Computed values

## AlGa$_2$N$_3$ (P6$_3$mc), neutral Vac$_{\mathrm{N}}$ center (next to 4 Ga), 48-atom supercell
GGA-PBEsol results
calculated widest gap near the Fermi level: 1.847 eV
calculated gap between filled and empty levels: 0.000 eV
experiment: AlGa2N3 (alloy, P63mc): band gap 4.09 eV (film, photoluminescence peak)

## Mg$_3$NH$_3$ (Pm-3m), Cd$_{\mathrm{Mg}}$ center, 1-in-12 replacement
SevenNet-l3i5 (machine-learned potential) results
substitution energy: 2.22 eV

## rock-salt zirconium mononitride (110) surface, 9.7 Å slab
AM05 results
calculated band gap: 0.00 eV
experiment: bulk ZrN (Fm-3m): band gap 0 eV (a metal, no gap)

## Sn$_2$CuAu (Pnnm)
PET-OMat-S (machine-learned potential) results
shear modulus (Hill average): 34.40 GPa
Young's modulus (Hill average): 89.51 GPa